Simulation summary

Calculations on O8 Rh1 Sb1 Sr4 (C2/m) with PBE (remark: doubtful) yield a density of electronic states g(E) within roughly 0.4 eV on either side of the Fermi level of 0.124 states/eV per atom.
With r2SCAN, we obtain for In2GaAlP4 (R3m) (at 2 GPa) an a-axis lattice constant of 3.983 Å, a cell length c of 39.16 Å, a density of 4.168 g/cm^3, a mean nearest-neighbour (NN) spacing of 2.404 Å, a shortest Al–X distance (X in the first shell) of 2.350 Å and a longest Al bond length in the first coordination shell of 2.405 Å.
With PBEsol, we obtain for SrGa2 (P6/mmm) (-1.5% uniaxial strain along [1-100]) (remark: without LO-TO splitting) a highest phonon wavenumber at q = 0 (without LO–TO splitting) of 235 cm⁻¹.
Calculations on Cu1 Pt1 Sn2 (P-3m1) with LDA yield a density of electronic states g(E) within roughly 0.2 eV on either side of the Fermi level of 0.340 states/eV per atom and a Fermi velocity averaged over the Fermi surface of 9.792 10⁵ m/s.
Calculations on Ir4 Ni1 Si10 (I4/m) with PBE yield an average volume per atom of 15 Å³ per atom.
With PBEsol, we obtain for rock-salt cesium fluoride (Fm-3m) (remark: without LO-TO splitting) a highest phonon wavenumber at q = 0 (without LO–TO splitting) of 119 cm⁻¹. In the lab, CsF (Fm-3m) shows a highest zone-centre phonon of 127 cm⁻¹ (film, far-infrared transmission).
With rev-vdW-DF2, we obtain for Ge2 Sb1 Sc1 Te5 (P3m1) (+0.5% uniaxial strain along [1-100]) an a-axis lattice constant of 4.229 Å, a cell length c of 17.04 Å, a density of 5.998 g/cm^3, a mean nearest-neighbour (NN) spacing of 2.931 Å, a shortest Sc–X distance (X in the first shell) of 2.887 Å and a longest Sc bond length in the first coordination shell of 3.023 Å.
Calculations on Ag1 Bi1 Cl1 P1 (Pmn21) with SevenNet-l3i5+D3(BJ) (machine-learned potential) yield an average volume per atom of 23 Å³ per atom.
Calculations on Ge1 Pt6 Si2 (P31m) (+2.25% biaxial strain in the (0001) plane, other dimensions held) with WC yield a density of electronic states g(E) within roughly 0.2 eV on either side of the Fermi level of 0.179 states/eV per atom.
Calculations on Cd1 K2 P2 Zn1 (P-6m2) (on the lattice of K2CdZnAs2) with PBEsol (remark: doubtful) yield a C13 of 4.66 GPa, a C33 of 29.41 GPa and a C44 of 13.73 GPa.
Calculations on Pb3 S1 Sn3 Te5 (Pmmm) (+1.5% uniaxial strain along [001]) with r2SCAN yield an a-axis lattice constant of 4.459 Å, a lattice parameter b of 6.399 Å, a cell length c of 13.71 Å, a density of 6.996 g/cm^3, a mean nearest-neighbour (NN) spacing of 3.151 Å and a shortest Te–X distance (X in the first shell) of 3.179 Å.
With revTPSS, we obtain for cubic strontium titanate (Pm-3m) a theoretical minimum vertical band gap of 2.280 eV. As measured, SrTiO3 (Pm-3m) has a smallest direct gap of 3.75 eV (perovskite, ellipsometry).
With PBEsol, we obtain for Hf1 O8 Ti1 Zr2 (P-42m) (at 2.5 GPa) an a-axis lattice constant of 5.020 Å, a cell length c of 5.032 Å, a density of 7.030 g/cm^3, a mean nearest-neighbour (NN) spacing of 1.988 Å, a shortest Zr–X distance (X in the first shell) of 2.077 Å and a longest Zr bond length in the first coordination shell of 2.312 Å.
With SCAN, we obtain for Re2 S3 Se5 W2 (P3m1) (remark: doubtful: it includes the strain energy of another functional's geometry) an E_f of -0.4 eV atom⁻¹.
With PBEsol, we obtain for Ge1 O8 Si3 (C2) an electron effective mass of 0.59 m₀.
With SevenNet-l3i5 (machine-learned potential), we obtain for Au2 In1 Pd1 Sn4 (P2/m) (+0.75% biaxial strain in the (001) plane) an average volume per atom of 25 Å³ per atom.
Calculations on PdNiGeSi (Pm) (-2% uniaxial strain along [100]) with r2SCAN yield a longest Pd bond length in the first coordination shell of 2.986 Å and a mean ε_trans of 0.761 %.
With optB88-vdW, we obtain for In1 K1 Se2 (P-4m2) a lowest zone-centre optic mode frequency (negative when imaginary) of 39.17 cm⁻¹.
With optB88-vdW, we obtain for Hf1 N2 Zr1 (P4/mmm) (+1.6% biaxial strain in the (001) plane) a density of electronic states g(E) within roughly 0.2 eV on either side of the Fermi level of 0.320 states/eV per atom and a Fermi velocity averaged over the Fermi surface of 9.816 10⁵ m/s.
Calculations on SiC2 (silicon dicarbide) (P-3m1) (-1% biaxial strain in the (0001) plane) with PBEsol yield a strain energy of 3.652 meV per atom and an average in-plane stress (σxx + σyy)/2 (tensile > 0) of -5.740 GPa.
Calculations on Br6 Cs2 Pb1 Zn1 (Pmm2) with LDA yield an average volume per atom of 34 Å³ per atom.
Calculations on Al1 N2 Y1 (P-6m2) with PET-OMat-S (machine-learned potential) yield an average volume per atom of 14 Å³ per atom.
With PBEsol, we obtain for Cd1 Hg2 S3 (Cm) (-3% biaxial strain in the (100) plane, other dimensions held) a strain energy of 21.27 meV per atom and an average in-plane stress (σxx + σyy)/2 (tensile > 0) of -4.586 GPa.
Calculations on Cl4 Cs3 Rb1 (Cmmm) (-1% biaxial strain in the (001) plane) with HSE06@PBE yield a theoretical energy band gap of 6.3 eV.
With PBEsol, we obtain for a sheet of SnS2 an ionization energy of 6.8 eV.
With r2SCAN, we obtain for AlIr (R-3m) (on the lattice of AlCu) a density of electronic states g(E) within roughly 0.2 eV on either side of the Fermi level of 0.423 states/eV per atom and a Fermi velocity averaged over the Fermi surface of 8.230 10⁵ m/s.
With MACE-MPA-0 (machine-learned potential), we obtain for Cd1 Hg1 S2 (P-4m2) (-2.25% biaxial strain in the (001) plane, other dimensions held) (remark: without LO-TO splitting) a highest phonon wavenumber at q = 0 (without LO–TO splitting) of 277 cm⁻¹.
With r2SCAN, we obtain for FeAs (Pnma) (on the lattice of FeP) (remark: doubtful) a density of electronic states g(E) within roughly 0.2 eV on either side of the Fermi level of 0.109 states/eV per atom.
With PBE, we obtain for a sheet of SnGeTe4 a mean nearest-neighbour (NN) spacing of 2.866 Å, a height difference Δz between the highest and lowest atoms of 3.580 Å, an a-axis lattice constant of 3.954 Å, a lattice parameter b of 6.956 Å and a ⟨d⟩ from the Te site to its 3 NNs of 2.898 Å.
Calculations on AgCrSeTe (R3m) (at 2 GPa) with RPBE yield a density of electronic states g(E) within roughly 0.2 eV on either side of the Fermi level of 0.499 states/eV per atom, a Fermi velocity averaged over the Fermi surface of 3.365 10⁵ m/s, a near-EF spin polarization of 96.00 % and a maximum spin magnetic moment on a single atom of 3.380 μ_B.
With PBE, we obtain for Ge2 O6 Ta1 Y1 (Fm-3m) (on the lattice of ScGe2TaO6) an electron effective mass of 0.27 m₀.
Calculations on Cd1 Hg1 S1 Te1 (P3m1) with PBEsol (remark: without LO-TO splitting) yield a highest phonon wavenumber at q = 0 (without LO–TO splitting) of 256 cm⁻¹.